[PET-OMat-S (machine-learned potential)] MgNiCuZn (space group F-43m), at 2.5 GPa (remark: without LO-TO splitting): highest phonon wavenumber at q = 0 (without LO–TO splitting) = 311 cm⁻¹
[PET-OMat-S (machine-learned potential)] PbSn4S2Se3 (space group Imm2), under 2 GPa (remark: without LO-TO splitting): highest phonon wavenumber at q = 0 (without LO–TO splitting) = 193 cm⁻¹
[PET-OMat-S+D3(BJ) (machine-learned potential)] PtSn2S3Se3 (space group P3m1), -2.4% strain applied along the [0001] axis (remark: without LO-TO splitting): highest phonon wavenumber at q = 0 (without LO–TO splitting) = 320 cm⁻¹
[DFT-PBEsol] CdZnSi2As4 (space group I-4), +2% biaxial strain in the (100) plane (remark: without LO-TO splitting): highest phonon wavenumber at q = 0 (without LO–TO splitting) = 378 cm⁻¹
[DFT-PBEsol] rock-salt magnesium oxide, -0.8% strain applied along the [110] axis (remark: without LO-TO splitting): highest phonon wavenumber at q = 0 (without LO–TO splitting) = 400 cm⁻¹; vs measured: unstrained MgO (rocksalt, Fm-3m): highest zone-centre phonon = 396 cm⁻¹ (single crystal, 300 K, infrared spectroscopic ellipsometry)
[rev-vdW-DF2] hexagonal boron nitride, ε_biax = -2.4% in the (0001) plane (remark: without LO-TO splitting): highest phonon wavenumber at q = 0 (without LO–TO splitting) = 1483 cm⁻¹; vs measured: unstrained BN (hexagonal, AA' stacking, P63/mmc): highest zone-centre phonon = 1366 cm⁻¹ (Raman spectroscopy)
[DFT-PBEsol] WC-type tantalum carbide (space group P-6m2) (remark: without LO-TO splitting): highest phonon wavenumber at q = 0 (without LO–TO splitting) = 522 cm⁻¹
[DFT (r2SCAN)] GaSc2N3 (space group P3m1), in the unit cell of In2GaN3 (remark: without LO-TO splitting): highest phonon wavenumber at q = 0 (without LO–TO splitting) = 641 cm⁻¹
[DFT (r2SCAN)] Ca2YS3 (space group P-3m1), +1.5% uniaxial strain along [0001] (remark: without LO-TO splitting): highest phonon wavenumber at q = 0 (without LO–TO splitting) = 306 cm⁻¹
[PET-MAD-S 1.6 (machine-learned potential)] Bi2GeS (space group I-42d) (remark: without LO-TO splitting): highest phonon wavenumber at q = 0 (without LO–TO splitting) = 199 cm⁻¹
[PET-OMat-S (machine-learned potential)] CoNi2Cd3 (space group P4/mmm), on the lattice of CoNi2Ga3 (remark: without LO-TO splitting): highest phonon wavenumber at q = 0 (without LO–TO splitting) = 314 cm⁻¹
[DFT-PBEsol] Hf2WGa3 (space group R-3m) (remark: without LO-TO splitting): highest phonon wavenumber at q = 0 (without LO–TO splitting) = 325 cm⁻¹
[N12] In3IrLa (space group I4mm) (remark: without LO-TO splitting): highest phonon wavenumber at q = 0 (without LO–TO splitting) = 193 cm⁻¹
[DFT (r2SCAN)] K2SICl3Br2 (space group Fmm2) (remark: without LO-TO splitting): highest phonon wavenumber at q = 0 (without LO–TO splitting) = 321 cm⁻¹
[rVV10] ScSbSe3 (space group P21/m) (remark: without LO-TO splitting): highest phonon wavenumber at q = 0 (without LO–TO splitting) = 246 cm⁻¹
[DFT-PBEsol] IrAgNiCo (space group Pmm2), -1% strain applied along the [010] axis (remark: without LO-TO splitting): highest phonon wavenumber at q = 0 (without LO–TO splitting) = 266 cm⁻¹
[DFT-PBEsol] InNbO4 (indium niobate) (space group Pnc2), ε_biax = +1.2% in the (001) plane (remark: without LO-TO splitting): highest phonon wavenumber at q = 0 (without LO–TO splitting) = 810 cm⁻¹; vs measured: unstrained InNbO4 (P2/c): highest zone-centre phonon = 817 cm⁻¹ (powder, Raman spectroscopy)
[r²SCAN+D3(BJ)] hexagonal gallium(II) sulfide (remark: without LO-TO splitting): highest phonon wavenumber at q = 0 (without LO–TO splitting) = 367 cm⁻¹; vs measured: highest zone-centre phonon = 359 cm⁻¹ (layered hexagonal, Raman spectroscopy)
[DFT (r2SCAN)] Zn2HgCdTe4 (space group Cm), -1% strain applied along the [100] axis (remark: without LO-TO splitting): highest phonon wavenumber at q = 0 (without LO–TO splitting) = 178 cm⁻¹
[DFT-PBEsol] WHfSc2O (space group P4/mmm) (remark: without LO-TO splitting): highest phonon wavenumber at q = 0 (without LO–TO splitting) = 532 cm⁻¹
[rVV10] 2H-WS2 (space group P63/mmc), +3.38% shear strain between [11-20] and [0001] (remark: without LO-TO splitting): highest phonon wavenumber at q = 0 (without LO–TO splitting) = 419 cm⁻¹; vs measured: WS2 (P63/mmc): highest zone-centre phonon = 438 cm⁻¹ (at 300 K, by infrared reflectance, on a pressed pellet)
[DFT (r2SCAN)] Sr4As2ClBr (space group P2/m), +2% (100) biaxial strain, out-of-plane dimension fixed (remark: without LO-TO splitting): highest phonon wavenumber at q = 0 (without LO–TO splitting) = 170 cm⁻¹
[PET-MAD-S 1.6 (machine-learned potential)] Sr2CuO4 (space group I4/mmm) (remark: without LO-TO splitting): highest phonon wavenumber at q = 0 (without LO–TO splitting) = 561 cm⁻¹
[HISS] NiZnScMg (space group F-43m) (remark: without LO-TO splitting): highest phonon wavenumber at q = 0 (without LO–TO splitting) = 279 cm⁻¹